Within CHGNet 0.3.0 (machine-learned potential), tetragonal TiVO4 in P-421m is found to have a volume per atom of 10.5 Å3/atom.

CuSn3O4 in P4mm (+0.5% biaxial strain in the (001) plane) was studied in rev-vdW-DF2, where its volume per atom equals 16.8 Å3/atom.

Zn2As2O7 in C2/m (-1% uniaxial strain along [010]) was studied in DFT (r2SCAN), where its volume per atom equals 11.9 Å3/atom. In experiments on unstrained Zn2As2O7 (C2/c), the volume is 12.13 Å³/atom (240 K, diffraction).

Within PW91, rock salt SnTe is found to have a volume per atom of 32.7 Å3/atom. In the lab, it shows a volume of 31.11 Å³/atom (diffraction).

monoclinic ordered GeSe0.5Te0.5 in Cm (56% unlike-species pairs, Cm ordering) was studied in PET-OMat-S (machine-learned potential), where its volume per atom equals 26.3 Å3/atom.

tetragonal CrMoO6 in P4212 was studied in SevenNet-0 (machine-learned potential), where its volume per atom equals 14.8 Å3/atom.

Within DFT-PBE, orthorhombic Ti2YAl3O9 in Cmmm is found to have a volume per atom of 10.0 Å3/atom.

Within LAK, orthorhombic TiNbGe2 in Cmmm is found to have a volume per atom of 17.0 Å3/atom.

Within DFT-PBE, rhombohedral TaSi4C5 in R3m is found to have a volume per atom of 11.3 Å3/atom.

Within DFT-PBE, cubic Cs2NaAlH6 in Fm-3m is found to have a volume per atom of 16.3 Å3/atom.

monoclinic Zr2PtNiSi4 in Pm was studied in DFT-PBE, where its volume per atom equals 15.3 Å3/atom.

SnP in I4mm (-3% biaxial strain in the (001) plane) was studied in WC, where its volume per atom equals 21.1 Å3/atom.

trigonal Ga2O3 in P-3m1 was studied in DFT-PBE, where its volume per atom equals 11.7 Å3/atom. In experiments on Ga2O3 (C2/m), the volume is 10.44 Å³/atom (273 K, diffraction).

Fe2Co3Pt in Cmmm (-3% biaxial strain in the (001) plane) was studied in DFT-PBE, where its volume per atom equals 12.3 Å3/atom.

MgZrO3 in R3c was studied in DFT-PBE (remark: doubtful), where its volume per atom equals 11.8 Å3/atom.

rhombohedral Ga4PbSi in R3m (-1% [0001] uniaxial strain) was studied in PET-OMat-S (machine-learned potential), where its volume per atom equals 22.4 Å3/atom.

Within PET-OMat-S (machine-learned potential), hexagonal V3Pb in P63/mmc (biaxially strained by +1% in the (0001) plane) is found to have a volume per atom of 16.7 Å3/atom. As measured, unstrained V3Pb (Pm-3n) has a volume of 15.04 Å³/atom (diffraction).

Within DFT (LDA), 1T-HfS2 in P-3m1 (biaxially strained by -1.5% in the (0001) plane) is found to have a volume per atom of 20.2 Å3/atom.

Within MACE-MPA-0 (machine-learned potential), monoclinic Co2PtCu in Cm is found to have a volume per atom of 12.6 Å3/atom.

Within DFT-PBEsol, Al4PAs2Sb in R3m is found to have a volume per atom of 23.8 Å3/atom.

trigonal ordered Si0.5Ge0.25Sn0.25 in P3m1 was studied in GFN1-xTB (tight binding), where its volume per atom equals 24.5 Å3/atom.

Within DFT-PBEsol, monoclinic ordered Hf0.5Ti0.5O2 in Pc is found to have a volume per atom of 10.5 Å3/atom.

Within PET-OMat-S (machine-learned potential), orthorhombic Cd2HgTe3 in Imm2 is found to have a volume per atom of 36.6 Å3/atom.

trigonal AuCuSn2 in P-3m1 was studied in DFT-PBEsol, where its volume per atom equals 20.3 Å3/atom.

Within SevenNet-0 (machine-learned potential), open-framework Si (Si24) (biaxially strained by -1.5% in the (100) plane) is found to have a volume per atom of 21.6 Å3/atom. In the lab, unstrained Si (Fd-3m) shows a volume of 20.02 Å³/atom (298 K, diffraction).

Within PBE+D3(BJ), trigonal ZrSSe in P3m1 is found to have a volume per atom of 23.1 Å3/atom.

monoclinic Zr2SiC3 in Cm was studied in DFT-PBEsol, where its volume per atom equals 12.0 Å3/atom.

Within rev-vdW-DF2, WVSe2Te2 in P-6m2 is found to have a volume per atom of 22.5 Å3/atom.

cubic Ti in Fm-3m (biaxially strained by +1.5% in the (110) plane) was studied in DFT-PBE, where its volume per atom equals 17.6 Å3/atom. In experiments on unstrained Ti (P63/mmc), the volume is 17.66 Å³/atom (diffraction).

Within rSCAN, rhombohedral ScRuNi2O6 in R3 (remark: not the ground state; doubtful) is found to have a volume per atom of 10.4 Å3/atom.

tetragonal FeCoNi in I4mm was studied in DFT-PBEsol, where its volume per atom equals 10.7 Å3/atom.

WC-type NbN in P-6m2 was studied in SCAN, where its volume per atom equals 10.8 Å3/atom. When NbN (P-6m2) is measured, the volume is 10.44 Å³/atom (diffraction).